According to DFT-LDA, S3SeVW (P3m1) (remark: doubtful) has an energy of formation of -0.95 eV/atom.
According to HSE06 hybrid DFT, ordered HgS0.25Se0.25Te0.5 (Amm2) has an energy of formation of -0.25 eV/atom.
According to DFT (PBEsol), Mg2Cu3Zn3 (Amm2) has an energy of formation of -0.06 eV/atom.
According to r2SCAN+rVV10, ordered As2Te2Se0.5S0.5 (P2/m) has an energy of formation of -0.05 eV/atom.
According to rVV10, Cu3Ir4Ge2 (P-3m1) has an energy of formation of 0.01 eV/atom.
At the RPA@r2SCAN level, V2W (Fd-3m) shows an energy of formation of -0.02 eV/atom.
At the SOGGA level, B4InN3P2 (Cm) shows an energy of formation of -0.41 eV/atom.
According to r2SCAN meta-GGA, Ca2HfN4Ta (P2/m) has an energy of formation of -1.63 eV/atom.
According to r2SCAN meta-GGA, CaO6Ta2 (C2/m) has an energy of formation of -3.24 eV/atom.
At the r2SCAN meta-GGA level, CSbTa6 (R-3) shows an energy of formation of -0.12 eV/atom.
According to r2SCAN meta-GGA, Ag2Te4VZn (I-4) has an energy of formation of -0.26 eV/atom.
At the DFT (PBEsol) level, LaNi2ScSn2 (P-3m1) shows an energy of formation of -0.70 eV/atom.
At the OFR2 level, Heusler Ni2SnTi shows an energy of formation of -0.45 eV/atom. In experiments on it, the formation enthalpy is -187 kJ/mol (298 K, direct reaction calorimetry).
According to DFT (PBEsol), ordered Mg0.5Zn0.5PbAs2 (I-4) has an energy of formation of -0.04 eV/atom.
At the HSE06 hybrid DFT level, FeIn2 (Fmmm) (remark: not the ground state) shows an energy of formation of 0.05 eV/atom.
At the r2SCAN+rVV10 level, CuZr3N (Pmmm) shows an energy of formation of -0.74 eV/atom.
According to SevenNet-l3i5 (machine-learned potential), Hg6Se2Te3S (C2) (remark: doubtful: it relaxed to a cell whose proportions differ from the given one's by over 8%) has an energy of formation of -0.12 eV/atom.
At the PET-OMAD-S (machine-learned potential) level, NaGeP (R3m) shows an energy of formation of -0.31 eV/atom.
According to r2SCAN+SOC, Al3InP2Sb2 (Cm) has an energy of formation of -0.39 eV/atom.
At the r2SCAN+D3(BJ)-ATM level, In2Si (I4/mcm) shows an energy of formation of 0.27 eV/atom.
At the DFT-LDA level, Mn5Ge (P-3m1) (remark: doubtful) shows an energy of formation of -0.02 eV/atom.
According to optB88-vdW, BiOSe (I4/mmm) has an energy of formation of -0.87 eV/atom.
At the r2SCAN meta-GGA level, In2NbZn (P4/mmm) shows an energy of formation of 0.03 eV/atom.
At the DFT (PBEsol) level, Be2CdHgTe4 (I-4) shows an energy of formation of -0.29 eV/atom.
According to RPA@r2SCAN, Ag4ScTi3 (I4mm) has an energy of formation of -0.06 eV/atom.
According to PET-MAD-S 1.6 (machine-learned potential), AuCdLaSb2 (P3m1) has an energy of formation of -0.71 eV/atom.
At the DFT (PBEsol) level, Mo2RuTi2 (I4/mmm) shows an energy of formation of -0.43 eV/atom.
At the HSE06 hybrid DFT level, Al2Ga3Y (P-3m1) (remark: doubtful: it includes the strain energy of another functional's geometry) shows an energy of formation of -0.36 eV/atom.
At the HSE06 hybrid DFT level, AgCuMgZr (F-43m) (remark: doubtful: it includes the strain energy of another functional's geometry) shows an energy of formation of -0.12 eV/atom.
According to HSE06+D3(BJ), ordered FeTaTe2.5Se0.5 (Pm) has an energy of formation of -0.39 eV/atom.
According to HSE06 hybrid DFT, PbV2O6 (P-31m) has an energy of formation of -2.06 eV/atom. In the lab, PbV2O6 (Pnma) shows a formation enthalpy of -1842 kJ/mol (room-temperature solution calorimetry).
At the r2SCAN+rVV10 level, CuMo4Pt3 (Cmm2) (remark: doubtful: it includes the strain energy of another functional's geometry) shows an energy of formation of -0.21 eV/atom.